Formula & Space group & System & Functional & Remark & Result & measured \\
\hline
Ag1 Ga1 Se2 & Pna2_1, #33 & - & HSE & - & volume 25.2 Å³ per atom & Ag1 Ga1 Se2 (I-42d): volume = 24.26 Å³/atom (diffraction) \\
Nb1 Ru2 Ta2 W1(100) surface & Cmmm, #65 & 4.4 Å film & r²SCAN & - & mean distance to the nearest neighbour 2.580 Å; distance between the film's outermost nuclei 2.218 Å; shortest distance between two atoms 2.563 Å & - \\
Mn1 Pd1 S2(11-20) surface & R-3m, #166 & 4.7 Å film & HSE & - & density of states within about 0.2 eV of the Fermi level 0.159 states/eV per atom; spin polarisation near the Fermi level 62.25 %; largest spin moment on one atom 4.224 μB & - \\
Bi1 Mg6 Sn5 & C2/m, #12 & Sb substitutional on Sn (SbSn) (site 3 of 3), 1 in 10 & DFT-LDA & doubtful: it includes the strain energy of another functional's geometry & substitution energy 0.06 eV & - \\
H3Sn2PCO3Cl2 & P-1, #2 & As substitutional on P (AsP), 1 in 4 & HSE & - & computed widest gap near the Fermi level 4.262 eV; computed gap between filled and empty levels 4.262 eV & - \\
rhombohedral EuOF(0001) surface & - & 6.4 Å film & GGA-PBEsol & - & density of states within about 0.2 eV of the Fermi level 2.196 states/eV per atom; spin polarisation near the Fermi level 100 %; largest spin moment on one atom 6.060 μB & - \\
tetragonal rutile SnO2 & - & Pd substitutional on Sn (PdSn), 12.5% Pd & DD-RSH-CAM & - & computed widest gap near the Fermi level 4.536 eV; computed gap between filled and empty levels 4.536 eV & undoped SnO2 (rutile, P42/mnm): band gap = 3.8 eV (powder, UV-vis-NIR diffuse reflectance) \\
Pt2 Si1 & P31m, #157 & Re substitutional on Pt (RePt) (4-fold site), 1 in 18 & MN15-L & - & density of states within about 0.4 eV of the Fermi level 0.282 states/eV per atom & - \\
Ca4 Mg1(110) surface & P-42_1c, #114 & 14.9 Å film & GGA-PBEsol & - & density of states within about 0.2 eV of the Fermi level 1.277 states/eV per atom & - \\
Sb2 Te1 Y3 & - & (10-10) slab, about 11 Å thick ({211} on the underlying cubic axes) & HSE & - & work function 3.90 eV & - \\
S2 Sr1(010) surface & C2/c, #15 & 11.2 Å film & HSE & - & ionization potential 4.83 eV & - \\
Ga2 Se1 Si1 & I-42d, #122 & - & GGA-PBEsol & - & mean electron mass 0.07 electron masses & - \\